Formula, Space group, Case, Method, Remark, Average volume per atom [Å3/atom], observed
CsRbPdF4, Pmmm, -, HSE, -, 23.6, -
Rb5AuO2Te, P4/mmm, -, r²SCAN, -, 33.9, -
wurtzite cadmium oxide, -, -, r²SCAN, -, 16.2, CdO (Fm-3m): volume 12.94 Å³/atom (diffraction)
LaZnIn2, C2/m, -, r²SCAN+D3(BJ)-ATM+SOC, -, 24.9, -
potassium iodate, "P6_3, No. 173", -, PET-OMat-S (machine-learned potential), -, 25.8, KIO3 (P1): volume 17.78 Å³/atom (diffraction)
B2NSb, R3m, -, HSE, -, 11.9, -
KAlSeTe, "I2_12_12_1, No. 24", -, PBEsol+D3(BJ), doubtful: it relaxed to a cell whose proportions differ from the given one's by over 8%, 29.6, -
AgGeSeS2, "C2/m, No. 12", biaxially strained by +3% in the (001) plane, HSE06+D3(BJ), -, 22.6, -
antiperovskite Ca3SnO, "Pm-3m, No. 221", biaxially strained by +1.5% in the (111) plane, vdW-DF2, -, 24.1, unstrained Ca3SnO (Pm-3m): volume 22.59 Å³/atom (diffraction)
NbVN2, "Pmm2, No. 25", "m/n superlattice, m = 1, n = 1", rMS-RPBEl, -, 9.8, -
Mg3GeN3, "R-3, No. 148", -, r²SCAN+SOC, -, 13.3, -
ScTiB4, "P6/mmm, No. 191", "m/n superlattice, m = 1, n = 1", r²SCAN, -, 9.2, -